Simulation summary

Q: What does HSE give for Gd2GaAlO6 [P21/c, no. 14] (remark: without LO-TO splitting)?
A: The highest optical phonon frequency at Γ is 714 cm^-1.

Task: estimate the r²SCAN result for PbLa6O4(PO4)4 [P-1, no. 2] (remark: without LO-TO splitting).
Answer: highest optical phonon frequency at Γ 1090 cm^-1

Q: What does HSE give for bixbyite alumina (remark: without LO-TO splitting)?
A: The highest optical phonon frequency at Γ is 826 cm^-1.
In experiments on Al2O3 (corundum, R-3c), the highest zone-centre phonon is 751 cm⁻¹ (ceramic, Raman backscattering).

Q: What does r²SCAN give for CaAlTaO5 [P21/c] (remark: without LO-TO splitting)?
A: The highest optical phonon frequency at Γ is 943 cm^-1.

Task: estimate the r²SCAN result for YAlO3 [C2/c] (remark: without LO-TO splitting).
Answer: highest optical phonon frequency at Γ 757 cm^-1

Q: What does r²SCAN give for NdSm2Ta3O12 [C2/c, no. 15] (remark: without LO-TO splitting)?
A: The highest optical phonon frequency at Γ is 819 cm^-1.

Q: What does r²SCAN give for Li4Sc3Zr7Ir8Cu3Sn6Sb4 [Cm, no. 8] (remark: without LO-TO splitting)?
A: The highest optical phonon frequency at Γ is 400 cm^-1.

Task: estimate the r²SCAN result for Sr5LaAlHf3Ge2O18 [Cm, no. 8] (remark: without LO-TO splitting).
Answer: highest optical phonon frequency at Γ 825 cm^-1

Q: What does r²SCAN give for GdTaO4 (gadolinium tantalate) [P21/c, no. 14] (remark: without LO-TO splitting)?
A: The highest optical phonon frequency at Γ is 864 cm^-1.

Task: estimate the r2SCAN+rVV10 result for Cd14GeTe16 [Pmm2, no. 25] (remark: without LO-TO splitting).
Answer: highest optical phonon frequency at Γ 235 cm^-1

Q: What does r²SCAN give for La(CO3)F (lanthanum fluorocarbonate) [P-62c, no. 190] (remark: without LO-TO splitting)?
A: The highest optical phonon frequency at Γ is 1568 cm^-1.

Task: estimate the HSE result for Hf2TaO5N [P21/c] (remark: without LO-TO splitting).
Answer: highest optical phonon frequency at Γ 819 cm^-1

Task: estimate the HSE result for magnesium aluminate spinel (remark: without LO-TO splitting).
Answer: highest optical phonon frequency at Γ 774 cm^-1
When it is measured, the highest zone-centre phonon is 768 cm⁻¹ (cubic spinel, single crystal, confocal Raman).

Task: estimate the HSE result for Sr2ZrSnSi2O10 [P21/c, no. 14] (remark: without LO-TO splitting).
Answer: highest optical phonon frequency at Γ 986 cm^-1

Q: What does r²SCAN give for Ca2HfZrO6 [P21/c] (remark: without LO-TO splitting)?
A: The highest optical phonon frequency at Γ is 783 cm^-1.

Task: estimate the HSE result for Ca2LaGa3ZrSi2O14 [C2, no. 5] (remark: without LO-TO splitting).
Answer: highest optical phonon frequency at Γ 989 cm^-1

Q: What does r²SCAN give for monoclinic lanthanum tantalate (remark: without LO-TO splitting)?
A: The highest optical phonon frequency at Γ is 865 cm^-1.
Experiment gives it a highest zone-centre phonon of 832 cm⁻¹ (polycrystal, 97.5% dense, infrared reflectivity fit).

Q: What does HSE give for MgZrO3 (magnesium zirconate) [R3c, no. 161] (remark: without LO-TO splitting)?
A: The highest optical phonon frequency at Γ is 752 cm^-1.

Task: estimate the r²SCAN result for SrTi2O5 [Cmcm, no. 63] (remark: without LO-TO splitting).
Answer: highest optical phonon frequency at Γ 787 cm^-1

Q: What does r2SCANh give for Sr16Ca7AlW7SbO48 [P1, no. 1] (remark: without LO-TO splitting)?
A: The highest optical phonon frequency at Γ is 851 cm^-1.

Task: estimate the HSE result for Sm2MgZrO6 [P21/c] (remark: without LO-TO splitting).
Answer: highest optical phonon frequency at Γ 687 cm^-1

Task: estimate the r²SCAN result for LuWN3 [C2/c, no. 15] (remark: without LO-TO splitting).
Answer: highest optical phonon frequency at Γ 1053 cm^-1

Task: estimate the r²SCAN result for orthorhombic calcium metatantalate (remark: without LO-TO splitting).
Answer: highest optical phonon frequency at Γ 906 cm^-1

Q: What does HSE give for LuMgAlO4 [Pnma, no. 62] (remark: without LO-TO splitting)?
A: The highest optical phonon frequency at Γ is 785 cm^-1.

Task: estimate the r²SCAN result for SrO2 (strontium peroxide) [I4/mmm, no. 139] (remark: without LO-TO splitting).
Answer: highest optical phonon frequency at Γ 928 cm^-1
In the lab, SrO2 (I4/mmm) shows a highest zone-centre phonon of 865 cm⁻¹ (powder, Raman).

Task: estimate the r²SCAN result for AcTaO4 [C2/c] (remark: without LO-TO splitting).
Answer: highest optical phonon frequency at Γ 800 cm^-1

Q: What does r²SCAN give for NdAsO3 [Pnma, no. 62] (remark: without LO-TO splitting)?
A: The highest optical phonon frequency at Γ is 708 cm^-1.

Task: estimate the r2SCAN0 result for scandium aluminate perovskite (remark: without LO-TO splitting).
Answer: highest optical phonon frequency at Γ 753 cm^-1

Q: What does r²SCAN give for Hf3GeO8 [P-43m, no. 215] (remark: without LO-TO splitting)?
A: The highest optical phonon frequency at Γ is 755 cm^-1.

Q: What does r²SCAN give for ZnSc3InGa4TiO15 [C2/m] (remark: without LO-TO splitting)?
A: The highest optical phonon frequency at Γ is 852 cm^-1.

Task: estimate the HSE result for Gd2MgZrO6 [P21/c] (remark: without LO-TO splitting).
Answer: highest optical phonon frequency at Γ 685 cm^-1

Q: What does r²SCAN give for Nd3Si6N11 [P4bm, no. 100] (remark: without LO-TO splitting)?
A: The highest optical phonon frequency at Γ is 1169 cm^-1.